rev-vdW-DF2 gives GeSb<sub>2</sub>STe<sub>3</sub> in R3m a length of lattice vector a of 4.191 Å, a cell length c of 39.84 Å, a ρ<sub>calc</sub> of 6.009 g/cm3, a mean nearest-neighbour (NN) spacing of 2.899 Å and an average interlayer distance d of 13.28 Å.
PBEsol gives a tellurium-on-iodine substitution (site 1 of 3) in monoclinic Cs<sub>2</sub>Mg<sub>2</sub>Br<sub>3</sub>I<sub>3</sub> in Pm (16.7% Te) a length of lattice vector a of 7.879 Å, a b-axis lattice constant of 6.780 Å, a cell length c of 7.882 Å, a doped-site bond distance d<sub>avg</sub>, averaged over the 2 nearest neighbours of 2.872 Å and a relative change in volume per atom of -1.405 %.
PBEsol gives ZrTiS4 in Cmmm a length of lattice vector a of 8.405 Å, a b-axis lattice constant of 8.466 Å, a cell length c of 3.509 Å, a ρ<sub>calc</sub> of 3.556 g/cm3, a mean nearest-neighbour (NN) spacing of 2.426 Å and an average distance d<sub>avg</sub> from S to the 3 nearest atoms of 2.466 Å.
PBE+D3(BJ) gives an antimony substitutional on tellurium (Sb<sub>Te</sub>) in ordered MoS<sub>0.5</sub>SeTe<sub>0.5</sub> in P3m1 (+1.5% (0001) epitaxial strain, dopant fraction 1/4) a length of lattice vector a of 3.348 Å, a cell length c of 12.61 Å, a doped-site bond distance d<sub>avg</sub>, averaged over the 3 nearest neighbours of 2.779 Å and a relative change in volume per atom of -0.745 %.
Measurements on HgTe (F-43m) find a = 6.429 Å (sphalerite, 298 K) and a density of 8.21 g/cm³ (zincblende). PBE gives zinc-blende mercuric telluride a length of lattice vector a of 6.656 Å, a ρ<sub>calc</sub> of 7.391 g/cm3, a mean nearest-neighbour (NN) spacing of 2.882 Å and an average distance d<sub>avg</sub> from Hg to the 4 nearest atoms of 2.882 Å.
PBEsol gives Nb<sub>3</sub>CP<sub>2</sub> in R32 a length of lattice vector a of 5.611 Å and a cell length c of 9.402 Å.
PBE predicts that Ag substituting for Pt (next to 2 Co, 2 Pt and 6 Si) in CoPt2NiSi4 in Pm (under +0.5% of biaxial strain in the (001) plane (on the ordered crystal's own axes), 25% Ag) has a length of lattice vector a of 5.400 Å, a b-axis lattice constant of 3.445 Å, a cell length c of 5.921 Å, a doped-site bond distance d<sub>avg</sub>, averaged over the 10 nearest neighbours of 2.679 Å and a relative change in volume per atom of 0.705 %.
Experimentally, GeTe (R3m) has a = 4.165, c = 10.67 Å (rhombohedral distorted rocksalt, 309 K, hexagonal setting, neutron powder diffraction). r2SCAN predicts that α-GeTe in R3m has a length of lattice vector a of 4.187 Å and a cell length c of 11.07 Å.
PBE predicts that a boron substitutional on carbon (B<sub>C</sub>) (site 1 of 2) in Nb<sub>3</sub>W<sub>2</sub>C<sub>2</sub>N<sub>3</sub> in P3m1 (with 12.5% boron) has a length of lattice vector a of 2.951 Å, a cell length c of 14.41 Å, a doped-site bond distance d<sub>avg</sub>, averaged over the 6 nearest neighbours of 2.238 Å and a relative change in volume per atom of 0.389 %.
In the lab, InSe (P63/mmc) shows a = 4, c = 16.62 Å (powder, X-ray diffraction) and a density of 5.55 g/cm³ (hexagonal). PBE+D3(BJ) gives β-indium(II) selenide a length of lattice vector a of 4.040 Å, a cell length c of 16.75 Å, a ρ<sub>calc</sub> of 5.437 g/cm3, a mean nearest-neighbour (NN) spacing of 2.663 Å and an average interlayer distance d of 8.375 Å.
r²SCAN+rVV10 predicts that a fluorine substitutional on oxygen (F<sub>O</sub>) (site 2 of 3) in molybdic oxide-II (with 16.7% fluorine) has a length of lattice vector a of 3.703 Å, a b-axis lattice constant of 3.871 Å, a doped-site bond distance d<sub>avg</sub>, averaged over the 2 nearest neighbours of 1.995 Å and a relative change in volume per atom of -0.047 %.
PBEsol gives Pb<sub>4</sub>CdS<sub>4</sub>Se in Cm a length of lattice vector a of 13.70 Å, a b-axis lattice constant of 4.143 Å, a cell length c of 10.12 Å and an interaxial angle β in the conventional cell of 119.6 °.
As measured, ZrO2 (P42/nmc) has a = 3.596, c = 5.177 Å (diffraction). LDA predicts that tetragonal zirconium oxide has a length of lattice vector a of 3.557 Å and a cell length c of 5.111 Å.
r²SCAN+D3(BJ) gives ZrSSe in P3m1 a length of lattice vector a of 3.727 Å, a cell length c of 6.010 Å, a ρ<sub>calc</sub> of 4.645 g/cm3, a mean nearest-neighbour (NN) spacing of 2.604 Å and an average interlayer distance d of 6.010 Å.
r2SCAN gives a sodium substitutional on hafnium (Na<sub>Hf</sub>) (site 3 of 4) in Hf<sub>4</sub>ZrTi<sub>2</sub>IrSi<sub>8</sub> in Pm (with 12.5% sodium) a length of lattice vector a of 6.723 Å, a b-axis lattice constant of 3.762 Å, a cell length c of 10.19 Å, a doped-site bond distance d<sub>avg</sub>, averaged over the 7 nearest neighbours of 2.739 Å and a relative change in volume per atom of 0.567 %.
PBE+D3(BJ) predicts that ordered Na<sub>0.5</sub>Li<sub>0.5</sub>NbBr<sub>6</sub> in Pc has a length of lattice vector a of 6.552 Å, a b-axis lattice constant of 7.104 Å, a cell length c of 19.75 Å, a ρ<sub>calc</sub> of 4.244 g/cm3, a mean nearest-neighbour (NN) spacing of 2.551 Å and an interaxial angle β in the conventional cell of 90.88 °.
PBE gives a sulfur substitutional on nitrogen (S<sub>N</sub>) (next to 6 Mo) in TiMo<sub>3</sub>N<sub>4</sub> in P-6m2 (+1.5% (0001) epitaxial strain, dopant fraction 1/16) a length of lattice vector a of 2.899 Å, a cell length c of 11.40 Å, a doped-site bond distance d<sub>avg</sub>, averaged over the 6 nearest neighbours of 2.338 Å and a relative change in volume per atom of 1.358 %.
PBE gives an oxygen substitutional on nitrogen (O<sub>N</sub>) (site 3 of 3) in Zr<sub>6</sub>CN<sub>3</sub> in R3 (1/9 substitution) a length of lattice vector a of 5.681 Å, a cell length c of 15.82 Å, a doped-site bond distance d<sub>avg</sub>, averaged over the 6 nearest neighbours of 2.326 Å and a relative change in volume per atom of -0.011 %.
Experimentally, ZrN (Fm-3m) has a = 4.6 Å (fcc). r2SCAN predicts that B1 zirconium mononitride has a length of lattice vector a of 4.586 Å.
PBEsol gives Ru<sub>2</sub>CuAl in Pmn2<sub>1</sub> a length of lattice vector a of 4.321 Å, a b-axis lattice constant of 4.554 Å and a cell length c of 5.285 Å.
Experiment gives InN (wurtzite, P63mc) a density of 6.88 g/cm³ (300 K). PBEsol predicts that rock-salt indium(III) nitride has a length of lattice vector a of 4.641 Å, a ρ<sub>calc</sub> of 8.560 g/cm3, a mean nearest-neighbour (NN) spacing of 2.320 Å and a minimum distance between any two atoms of 2.320 Å.
r2SCAN gives a carbon substitutional on nitrogen (C<sub>N</sub>) (next to 2 Hf and 4 Zr) in ordered Hf<sub>0.75</sub>Zr<sub>0.25</sub>N in P4/mmm (1/16 substitution) a length of lattice vector a of 3.207 Å, a cell length c of 9.092 Å, a doped-site bond distance d<sub>avg</sub>, averaged over the 6 nearest neighbours of 2.247 Å and a relative change in volume per atom of 0.537 %.
PBE predicts that Ti2TaNbSi4 in Pmm2 has a length of lattice vector a of 3.570 Å, a b-axis lattice constant of 7.549 Å, a cell length c of 4.540 Å, a ρ<sub>calc</sub> of 6.541 g/cm3, a mean nearest-neighbour (NN) spacing of 2.585 Å and an average distance d<sub>avg</sub> from Nb to the 12 nearest atoms of 2.815 Å.
PBEsol predicts that PdAuSn<sub>8</sub> in C222 has a length of lattice vector a of 6.502 Å, a b-axis lattice constant of 11.58 Å, a cell length c of 6.432 Å, a ρ<sub>calc</sub> of 8.594 g/cm3, a mean nearest-neighbour (NN) spacing of 2.796 Å and a minimum distance between any two atoms of 2.788 Å.